Computed values

formula	space group	method	remark	result	observed
NaV4O8	Cm	DFT-HSE06	-	computed lowest direct bandgap 1.77 eV; ρ 4.10 g/cc; formation energy ΔE_cp relative to the most competing phases 38 meV per atom	-
BaCu2SnS4	P3121, #152	DFT-HSE06	-	computed lowest direct bandgap 1.65 eV; computed band gap with SOC 1.63 eV	band gap 1.88 eV (UV-vis diffuse reflectance), band gap 1.96 eV (powder)
monazite-type SrSeO4	-	DFT-HSE06	-	computed lowest direct bandgap 5.99 eV; computed band gap with SOC 5.97 eV	-
alpha-CuV2O6	P-1, #2	DFT-HSE06	-	computed lowest direct bandgap 3.37 eV	-
Ca3Ga2O6	Pc	DFT-HSE06	-	computed lowest direct bandgap 4.89 eV; ρ 3.63 g/cc; formation energy ΔE_cp relative to the most competing phases 57 meV per atom	-
CuVO3	C2/c	DFT-HSE06	-	computed lowest direct bandgap 2.12 eV	-
Y3CuSiSe7	P63, #173	DFT-HSE06	-	computed lowest direct bandgap 2.62 eV; ρ 5.49 g/cc; formation energy ΔE_cp relative to the most competing phases 2 meV per atom	density 5.565 g/cm³ (hexagonal, calculated from X-ray cell)
Li2Ni3MnO6	C2, #5	r2SCAN+U	-	computed lowest direct bandgap 2.20 eV	-
PbGe2O6	P-31m, #162	DFT-HSE06	-	computed lowest direct bandgap 1.74 eV	-
Mg3SeS2	Cmc21, #36	DFT-HSE06	-	computed lowest direct bandgap 4.15 eV; computed band gap with SOC 4.10 eV; ρ 2.51 g/cc; formation energy ΔE_cp relative to the most competing phases 11 meV per atom	-
RbPrCdTe3	Cmcm, #63	DFT-HSE06	4f levels left out	computed lowest direct bandgap 2.19 eV; computed band gap with SOC 1.88 eV	-
In2TeSe4	C2/m	DFT-HSE06	-	computed lowest direct bandgap 1.78 eV; computed band gap with SOC 1.33 eV	-
MgF2	Pa-3	DFT-HSE06	-	computed lowest direct bandgap 9.47 eV	MgF2 (P42/mnm): band gap 12.2 eV
BaAlBO4	Cm, #8	DFT-HSE06	-	computed lowest direct bandgap 6.10 eV; computed band gap with SOC 6.06 eV	-
K2AsH	Cmcm, #63	DFT-HSE06	-	computed lowest direct bandgap 1.85 eV	-
SrAl2S4	Fddd, #70	DFT-HSE06	-	computed lowest direct bandgap 4.85 eV; computed band gap with SOC 4.82 eV; ρ 2.72 g/cc; formation energy ΔE_cp relative to the most competing phases -90 meV per atom	-
Ca4CoO6	R-3c	DFT-HSE06	-	computed lowest direct bandgap 2.93 eV	-
CsSnI3	Pnma	DFT-HSE06	-	computed lowest direct bandgap 2.83 eV; computed band gap with SOC 2.56 eV; ρ 4.53 g/cc; formation energy ΔE_cp relative to the most competing phases -10 meV per atom	-
SrCa2O3	P-3m1, #164	DFT-HSE06	-	computed lowest direct bandgap 5.31 eV; computed band gap with SOC 4.99 eV	-
BaYCuTe3	Cmcm, #63	DFT-HSE06	-	computed lowest direct bandgap 1.53 eV; computed band gap with SOC 0.95 eV	-
K3SnTe3	P21/c, #14	DFT-HSE06	-	computed lowest direct bandgap 2.07 eV	-
Cu2HgSnSeS3	Cm	HSE06+D3	-	computed lowest direct bandgap 0.78 eV; computed band gap with SOC 0.77 eV; ρ 6.03 g/cc; formation energy ΔE_cp relative to the most competing phases 5 meV per atom	-
SbAsSe3	P21/c, #14	DFT-r2SCAN	-	computed lowest direct bandgap 1.78 eV; computed band gap with SOC 1.58 eV	-
Zn2Si2AsP3	C2, #5	DFT-HSE06	-	computed lowest direct bandgap 1.89 eV; computed band gap with SOC 1.87 eV	-